First-principles data

1. RbYSnBr6 in P312, No. 149: vdW-DF2 (remark: doubtful: it includes the strain energy of another functional's geometry) energy of formation -1.91 eV/atom
2. HgMg3SeTe3 in P3m1: PET-OMat-S (machine-learned potential) elastic constant C44 11.74 GPa, Poisson's ratio (Hill average) 0.337, longitudinal speed of sound in a polycrystal 3.397 km/s, transverse speed of sound in a polycrystal 1.684 km/s, elastic Debye temperature 175.3 K
3. Be2CdZnO4 in P3m1, No. 156: r²SCAN (remark: doubtful) mean electronic relative permittivity 4.367, long-wavelength refractive index (mean over directions) 2.090
4. Ba2ZnGe in Fm-3m, No. 225: MS1 density of states within about 0.2 eV of the Fermi level 0.104 states/eV per atom
5. L12 TaCo3: PBEsol density of states within about 0.4 eV of the Fermi level 1.075 states/eV per atom
6. ScCoFeGe2 in I-4m2, No. 119, (001) plane strained biaxially by -2.25%: MACE-MPA-0 (machine-learned potential) (remark: without LO-TO splitting) top optical phonon 264 cm-1
7. Ti2Zr4B3C in C2, No. 5: HSE06 energy of formation -0.53 eV/atom
8. Pd3Ga in Pm-3m, No. 221: AM05 (remark: without LO-TO splitting) top optical phonon 231 cm-1
9. ZrSiC2 in P6_3mc, No. 186: PBEsol on HSE06 bands with spin–orbit coupling electron mobility at 300 K (mean over directions) 261.1 cm²/(V s), electron mobility at 300 K (in the basal plane) 254.6 cm²/(V s), electron mobility at 300 K (along c) 273.9 cm²/(V s), electron mobility at 300 K (in the strained plane, on average) 254.6 cm²/(V s), electron mobility at 300 K (normal to the strained plane) 273.9 cm²/(V s), hole mobility at 300 K (mean over directions) 177.2 cm²/(V s)
10. TiAg2Al in Fm-3m, No. 225: MACE-MPA-0 (machine-learned potential) volume 16.6 Å³/atom
11. In3Al4P4As3 in R3m, No. 160: rMS-RPBEl (remark: doubtful: it includes the strain energy of another functional's geometry) energy of formation -0.40 eV/atom
12. BeTi in Pm-3m: PET-OMAD-S (machine-learned potential) bulk modulus 128 GPa
13. W4C3 in Cmmm, No. 65: SCAN+rVV10 density of states within about 0.2 eV of the Fermi level 0.325 states/eV per atom
14. Cu2TiBr6 in R-3, No. 148: HLE17 (remark: doubtful) mean electron mass 3.00 m_e
15. scheelite zirconium germanate: LAK (remark: doubtful: it includes the strain energy of another functional's geometry) energy of formation -2.89 eV/atom
16. Y2Mn2CSi2 in C2/m, No. 12, at a pressure of 1.5 GPa: optB88-vdW density of states within about 0.2 eV of the Fermi level 0.628 states/eV per atom, spin polarisation near the Fermi level 15.08 %, largest spin moment on one atom 0.974 μB
17. Pb2CdS3 in Immm, No. 71, (001) plane strained biaxially by +1.5%: PBEsol calculated band gap 0.40 eV
18. Cd2BiSbO6 in R-3: PBEsol+U+D3(BJ) static permittivity 28.9
19. ZrV5N6 in P-3m1, No. 164: PBEsol bulk modulus 324 GPa
20. PtAs2 (platinum diarsenide) in C2/c, No. 15: PBEsol bulk modulus 104 GPa; vs experiment: PtAs2 (cubic pyrite, Pa-3): bulk modulus 224 GPa (powder, synchrotron X-ray diffraction in diamond anvil cell)
21. Sc3Ni2Zn in P4/mmm, No. 123: r²SCAN (remark: without LO-TO splitting) top optical phonon 268 cm-1
22. CaZrSiGeO7 in P1, No. 1: rigid-ion Morse (force field) shear modulus (Hill average) 66.09 GPa, Young's modulus (Hill average) 173.7 GPa, highest zone-centre vibration of the computed cell 971.0 cm⁻¹, Poisson's ratio (Hill average) 0.314, longitudinal speed of sound in a polycrystal 7.845 km/s, transverse speed of sound in a polycrystal 4.087 km/s
23. ZrTaAl in Imma: rMS-RPBEl energy of formation -0.27 eV/atom
24. 4Hb-tantalum disulfide in P6_3/mmc, No. 194, (0001) plane strained biaxially by +1%: optB86b-vdW volume 19.3 Å³/atom; vs experiment: unstrained TaS2 (Fmm2): volume 35.06 Å³/atom (diffraction)